Simulation summary

compound  space group  case  theory  result  measured
Mg3Sb2  P-3m1  -3% biaxial strain in the (0001) plane  r2SCAN  lattice constant a 4.431 Å; lattice parameter c 7.351 Å; ρ 4.204 g cm⁻³; mean NN distance 2.827 Å; shortest Sb–neighbor distance in the first coordination shell 2.770 Å; longest center-to-vertex distance in the Sb coordination polyhedron 3.054 Å  unstrained Mg3Sb2 (hexagonal, P-3m1): density = 3.99 g/cm³ (298 K); unstrained Mg3Sb2 (trigonal, CaAl2Si2-type, P-3m1): a = 4.562, c = 7.229 Å (299.45 K, synchrotron powder XRD)
zincblende SiGe  -  -  r2SCAN  lattice constant a 5.545 Å; ρ 3.924 g cm⁻³; mean NN distance 2.401 Å; average bond length from Ge to its 4 closest atoms 2.401 Å  -
InAl2PAs2  P3m1  -  PBEsol  lattice constant a 4.058 Å; lattice parameter c 9.969 Å; ρ 4.084 g cm⁻³; mean NN distance 2.445 Å; shortest P–neighbor distance in the first coordination shell 2.375 Å; longest center-to-vertex distance in the P coordination polyhedron 2.445 Å  -
AlBP2  R3m, no. 160  +1% uniaxial strain along [11-20]  PBEsol  lattice constant a 3.510 Å; lattice parameter c 17.85 Å; ρ 2.594 g cm⁻³; mean NN distance 2.077 Å; shortest B–neighbor distance in the first coordination shell 1.966 Å; longest center-to-vertex distance in the B coordination polyhedron 2.126 Å  -